{"formula": "CuGa₃Al₂O₈", "sg": "Imm2, #44", "case": "substitutional sulfur impurity at the oxygen site (SO) (next to 2 Al and 2 Ga), 1 of 16 replaced", "xc": "DFT (LDA)", "calculated gap between filled and empty levels [eV]": 0.000}
{"formula": "HfZrS₂Se₂", "sg": "Pm, #6", "xc": "GLLB-SC", "hole mass (harmonic mean over directions) [m_e]": 0.375}
{"formula": "RbKCa2Sb2", "sg": "P4mm", "case": "neutral Rb-on-K antisite, 24-atom cell, from the pure elements", "xc": "DFT-HSE06", "remark": "doubtful: it includes the strain energy of another functional's geometry", "defect formation energy [eV]": -0.03}
{"formula": "Nb₄CoNi₅Al₂", "sg": "Amm2, #38", "xc": "optB88-vdW", "density of states within about 0.4 eV of the Fermi level [states/eV per atom]": 1.248}
{"formula": "In₃Al₃P₂As₄", "sg": "P3m1, #156", "xc": "DFT-r2SCAN", "lattice constant a [Å]": 4.111, "lattice constant c [Å]": 20.25}
{"formula": "Na₄RuH₆", "sg": "R3̄c, #167", "case": "substitutional rhodium impurity at the ruthenium site (RhRu), 1 of 4 replaced", "xc": "DFT-HSE06", "remark": "doubtful: it includes the strain energy of another functional's geometry", "substitution energy [eV]": 0.89}
{"formula": "LaBi₃In₄O₁₂", "sg": "Pm, #6", "xc": "DFT-PBEsol", "energy of formation [eV/atom]": -1.75}
{"formula": "Ba₂Mg₆In", "sg": "C2/m, #12", "case": "(100) surface, 21.2-Å-thick slab", "xc": "HISS", "remark": "doubtful: it includes the strain energy of another functional's geometry", "surface energy [J/m2]": 0.47}
{"formula": "L1₂-ordered Pt3Ag", "case": "Ag-site Er, 1 in 8", "xc": "DFT-HSE06", "density of states within about 0.4 eV of the Fermi level [states/eV per atom]": 0.733, "spin polarisation near the Fermi level [%]": -14.19, "net spin moment of the cell [μB]": 4.316, "largest spin moment on one atom [μB]": 3.172}
{"formula": "Ca₂CdBi₂", "sg": "Cmc2₁, #36", "case": "(100) surface, 9.5-Å-thick slab", "xc": "DFT-PBEsol", "calculated smallest direct gap [eV]": 0.229}
{"formula": "ordered HfS₁.₄Se₀.₆", "sg": "Cm, #8", "case": "free-standing 2D crystal, number of layers: 2", "xc": "HISS", "electron affinity [eV]": 4.90}
{"formula": "CaCuO₂", "sg": "Cmmm, #65", "xc": "DFT-r2SCAN", "bulk modulus [GPa]": 137, "expt.": "CaCuO2 (P4/mmm): bulk modulus = 96 GPa"}